| Formula | Symmetry | System | expt. | Method | Remark | Result |
|---|---|---|---|---|---|---|
| Al₂SbI | P6̄m2 | in the Ga₂SbI lattice | - | r2SCAN+rVV10 | - | average DOS within approximately ±0.2 eV of the Fermi level 0.472 states/eV per atom |
| gamma-yttrium pyrosilicate | - | (001) plane strained biaxially by -1.5% | - | HSE06@PBE | - | calculated lowest direct band-gap energy E_dir 6.953 eV |
| tetragonal tungsten disilicide | - | - | WSi2 (hexagonal, P6222): band gap = 0.4 eV (film, resistivity vs temperature) | optB88-vdW | - | calculated bandgap 0.00 eV |
| ordered W₀.₇₅Mo₀.₂₅Se₂ | Imm2 | (001) plane strained biaxially by -1% | - | PBE+D3(BJ) | - | maximum distance from W to its first-shell neighbors 2.538 angstrom; (001) out-of-plane strain 0.267 % |
| β-lithium aluminide | - | under 5 GPa | - | GGA-PBE | - | average DOS within approximately ±0.2 eV of the Fermi level 0.165 states/eV per atom; ⟨v_F⟩ 5.357 10⁵ m/s |
| MnFe₂BGe | I4/mcm | - | - | GGA-PBE | - | net spin moment 1.09 μB/atom |
| Y₃Al₂BN₆ | P3m1 | - | - | AM05 | - | electron effective mass m* 0.26 m_e |
| Pt₆GaSb (platinum gallium antimonide) | P4/mmm | - | - | PET-OMAD-S (machine-learned potential) | - | ΔE_f -0.33 eV atom⁻¹ |
| Au-In-Bi compound Au₃InBi₄ | P3̄m1 | - | - | PET-MAD-S 1.6 (machine-learned potential) | - | minimum optical phonon frequency ω_min at the Γ point (imaginary modes negative) 18.20 cm⁻¹ |
| ZrPtSe₄ (zirconium platinum selenide) | P2/m | -1.5% axial strain in the [100] direction | - | PBE+D3(BJ) | - | maximum distance from Zr to its first-shell neighbors 2.687 angstrom; average transverse strain 0.311 % |
| α-nickel monosulfide | P6₃/mmc | - | NiS (R3m): highest zone-centre phonon = 370 cm⁻¹ (Raman) | GGA-PBEsol | without LO-TO splitting | ω_max(Γ) 290 cm⁻¹ |
| tantalum metal | Im3̄m | under 3 GPa | Ta (Im-3m) at ambient pressure: volume = 18.06 Å³/atom (diffraction) | PET-OMat-S (machine-learned potential) | - | volume 18.0 Å^3/atom |
| CaHfSb₂S₂ | P4mm | - | - | GGA-PBE | - | volume 23.5 Å^3/atom |
| arsenic selenide | - | ultrathin sheet | - | GGA-PBE | - | calculated bandgap 1.59 eV |
| ordered GeS₀.₂₅Se₀.₂₅Te₀.₅ | Pm | (010) plane strained biaxially by -1% | - | HSE | - | calculated bandgap 0.34 eV |
| CuSn₂GeO₄ | Cm | under 2 GPa | - | rev-vdW-DF2 | - | net spin moment 0.08 μB/atom |
| ordered Rb₀.₅Na₀.₅O₄Br | R3m | - | - | DFT-LDA | doubtful | m_h* (harmonic average over directions) 2.018 m_e |
| MnFe₂Nb₂O₈ (manganese iron niobium oxide) | C2/c | - | - | PBE+U | - | volume 12.2 Å^3/atom |
| bayerite (H₃AlO₃) | - | - | - | PBE+D3(BJ) | - | volume 7.2 Å^3/atom |
| InSbSeTe₂ | - | ultrathin sheet, in the BiSbSeTe₂ lattice | - | HSE | - | calculated lowest direct band-gap energy E_dir 1.406 eV |
| PdPtSi₂ (palladium platinum silicide) | P2₁/m | -1% axial strain in the [010] direction | - | GGA-PBEsol | - | maximum distance from Pt to its first-shell neighbors 2.916 angstrom; average transverse strain 0.395 % |
| Rh | Fm-3m | - | shear modulus = 150 GPa (fcc, 293 K), Young's modulus = 386 GPa (293 K, 99% purity), C11 = 413 GPa (single crystal), C12 = 193.5 GPa (single crystal, 300 K), C44 = 184 GPa (single crystal) | GFN1-xTB (tight binding) | - | Voigt–Reuss–Hill shear modulus 83.51 GPa; modulus of elasticity (Hill average) 218.9 GPa; elastic constant C11 295.7 GPa; elastic constant C12 140.9 GPa; elastic constant C44 87.86 GPa |
| Fe-Ga-Sn compound Fe₆GaSn | P4/mmm | under 10 GPa | - | GGA-PBEsol | - | volume 11.8 Å^3/atom |
| Ca₂SbCl | P3m1 | - | - | GGA-PBEsol | without LO-TO splitting | ω_max(Γ) 238 cm⁻¹ |